## Ba3Ti2O7 [I4/mmm, tetragonal]
r²SCANh results
formation energy: -3.4 eV atom⁻¹

## Na3GeTaSi3O12 [Cc]
DFT (r2SCAN) results
magnetic moment: 0.0 μB/atom

## Sc2GeTe4 [C2/m], temperature: 300, grain: 50, mass of: Ge, mass: 118.7
Boltzmann equation in r²SCAN, with Ge's mass set to 118.7 results
mean phonon thermal conductivity κ_ph for 50 nm grains at 300 K from the Boltzmann transport equation with r2SCAN force constants and an altered mass for one atomic species: 0.64 W m⁻¹ K⁻¹

## Cu3AsTe4 [I-42m], (102) surface
DFT (r2SCAN) results
specific surface energy: 0.3 J m-2

## Be2PbSiP4 [I-4, tetragonal], (100) surface plane
DFT (r2SCAN) results
specific surface energy: 0.9 J m-2

## AgCuCdSiTe4 [I-4, tetragonal]
perturbation theory (r²SCAN) results
high-frequency dielectric constant ε_∞ used in the AMSET calculation: 9.9

## silver tetrathiophosphate [Pmn21, orthorhombic]
r²SCAN+rVV10 results
average volume per atom: 21 A^3/atom
observed: volume 21.32 Å³/atom (diffraction)

## ScInN2 [Pna21]
hybrid DFT (HSE06) results
calculated band gap: 3.1 eV